Computed values

At the HSE06@PBE level, a two-dimensional structure of rhombohedral Bi1 Sb1 Se1 Te2 (space group R3m) (1 ML) (remark: doubtful) shows an ionisation energy of 5.40 eV.
At the MS2 level, a rhombohedral Al2 As4 In3 N1(010) slab (space group R3m) (8.1 Å slab) shows an ionisation energy of 5.28 eV.
At the LDA level, a two-dimensional structure of monoclinic ordered Sn0.5Ge0.5Se2 (space group C2/m) (1 ML) shows an ionisation energy of 5.92 eV.
At the PBE level, a CuPt-ordered In0.5Ga0.5P(11-20) slab (6.1 Å slab) shows an ionisation energy of 5.31 eV.
According to PBEsol, a trigonal In1 N3 Sc2(10-10) slab (space group P-3m1) (14.0 Å slab) has an ionisation energy of 3.74 eV.
According to PBE, a two-dimensional structure of rhombohedral Cd1 Cl2 (space group R-3m) (N = 2 layers) has an ionisation energy of 7.98 eV.
At the HSE06 level, a trigonal Cd1 H2 Sn1 Sr1(11-20) slab (space group P3m1) (14.2 Å slab) shows an ionisation energy of 4.31 eV.
According to HSE06@PBE, a monoclinic K1 S2 Sb1(001) slab (space group C2/c) (14.8 Å slab) has an ionisation energy of 5.21 eV.
According to PBEsol, an orthorhombic ordered Ga0.8Al0.2P(100) slab (space group Imm2) (3.9 Å slab) has an ionisation energy of 5.74 eV.
At the PBEsol level, a tetragonal Cd2 S2 Se1 Zn1(100) slab (space group I-4m2) (8.1 Å slab) shows an ionisation energy of 5.72 eV.
According to r2SCAN+rVV10, the (11-20) surface of wurtzite CdO (space group P63mc) (7.3 Å film) has an ionisation energy of 6.05 eV.
At the PBEsol level, a rhombohedral ordered ZnS0.5Te0.5(11-20) slab (space group R3m) (8.1 Å slab) shows an ionisation energy of 5.48 eV.
At the PBEsol level, a tetragonal O2 Zr1(100) slab (space group P4_2/nmc) (5.4 Å slab) shows an ionisation energy of 4.74 eV.
At the PBE level, a monoclinic N2 O2 W1 Zr1(010) slab (space group Pc) (10.2 Å slab) shows an ionisation energy of 7.09 eV.
According to r2SCAN, the (11-20) surface of HgMg3S2Se2 (space group P3m1) (6.2 Å film) has an ionisation energy of 6.12 eV.
According to HSE06, a two-dimensional structure of rhombohedral Bi1 Ge1 Sb1 Te4 (space group R3m) (1 ML) (remark: doubtful) has an ionisation energy of 5.42 eV.
At the PBE level, an orthorhombic Cl1 K1 O3(100) slab (space group Pnma) (20.7 Å slab) shows an ionisation energy of 6.51 eV.
At the PBEsol level, the (001) surface of clinopyroxene MgGeO3 (space group C2/c) (5.1 Å film) (remark: doubtful: the cells may differ in a second way, such as a distortion that only some of them made, so their differences needn't come from the stated change) shows an ionisation energy of 6.69 eV.
At the PBE+D3 level, the (11-20) surface of Ga3AlAs2Sb2 (space group P3m1) (4.2 Å film) shows an ionisation energy of 5.16 eV.
According to LDA, a trigonal Be1 O2 Zn1(11-20) slab (space group P3m1) (5.9 Å slab) has an ionisation energy of 6.49 eV.
At the PBEsol level, the (11-20) surface of AlBN2 (space group P3m1) (10.0 Å film) shows an ionisation energy of 5.05 eV.
At the r2SCAN level, a two-dimensional structure of 3R-WS2 (space group R3m) (N = 2 layers) (remark: doubtful) shows an ionisation energy of 5.46 eV. Experiment gives WS2 (R3m) an ionisation energy of 5.74 eV (film, 1 layer).
At the HSE06@PBE level, a rhombohedral Bi1 Li2 Nb1 O6(11-20) slab (space group R-3) (7.8 Å slab) shows an ionisation energy of 8.35 eV.
According to LAK, a thin (0001)-oriented layer of Mg1 O3 Ti1 (approx. thickness 9 Å, Sn instead of the outermost Ti) has an ionisation energy of 5.97 eV.